rhombohedral cesium neodymium telluride CsNdTe₂ in No. 166 was studied in the Hubbard-I limit (on PBEsol, with multiplets scaled to measurement), where its f ion's valence in the Hubbard-I limit equals 3 and its energy to bring an electron from the filled bands into the f shell, in the Hubbard-I limit equals 2.7 eV.